Calculated properties

* Cd2 F8 K1 Sc1 (Cm), uniaxial strain ε = +1.5% along [010]: GGA-PBE lattice constant b 4.186 Å, lattice constant c 6.560 Å, density 3.271 g/cm³, mean distance to the nearest neighbour 2.105 Å, shortest distance from Sc to its first shell of neighbours 1.925 Å, longest distance from Sc to its first shell of neighbours 2.106 Å
* Ga8 Li1 Na1 (C2/m): GGA-PBEsol lattice constant b 4.223 Å, lattice constant c 8.147 Å, density 5.045 g/cm³, mean distance to the nearest neighbour 2.656 Å, β of the conventional cell 109.8 °
* Ge4 S1 Se1 Te2 (Pm), under 3 GPa: rev-vdW-DF2 lattice constant b 3.950 Å, density 5.860 g/cm³, mean distance to the nearest neighbour 2.608 Å, shortest distance from Te to its first shell of neighbours 2.741 Å, change in volume -8.664 %
* WMoO6 (P21), +0.75% uniaxial strain along [100]: r²SCAN (remark: doubtful: the cells may differ in a second way, such as a distortion that only some of them made, so their differences needn't come from the stated change) lattice constant b 7.577 Å, lattice constant c 7.345 Å, mean transverse strain -0.312 %
* Cl2 Cu1, isolated sheet, in-plane uniaxial ε = -3%, ⊥ shortest lattice translation: GGA-PBE lattice constant b 7.445 Å, mean distance to the nearest neighbour 2.279 Å, height between the outermost atoms 2.778 Å, shortest distance from Cu to its first shell of neighbours 2.279 Å, longest distance from Cu to its first shell of neighbours 2.279 Å, transverse strain in the plane 0.110 %
* Ge1 O6 Si2 (C222): GGA-PBEsol lattice constant b 9.031 Å, lattice constant c 5.657 Å, density 2.847 g/cm³
* Sc2 Te3 (C2/c): GGA-PBEsol lattice constant b 7.283 Å, lattice constant c 7.473 Å, density 6.276 g/cm³, mean distance to the nearest neighbour 2.895 Å, β of the conventional cell 109.2 °, shortest distance from Sc to its first shell of neighbours 2.890 Å [lab value: Sc2 Te3 (hexagonal): density 5.29 g/cm³ (298 K)]
* ε-Bi2O3: GGA-PBEsol lattice constant b 12.62 Å, lattice constant c 5.583 Å, density 8.826 g/cm³, mean distance to the nearest neighbour 2.122 Å [lab value: a = 4.955, b = 12.73, c = 5.585 Å (293 K, diffraction, on the paper's own axes); Bi2O3 (P21/c): density 9.33 g/cm³ (296.45 K)]
* Ag7 Li1 O4 (C2/m): GGA-PBEsol (remark: doubtful) lattice constant b 6.795 Å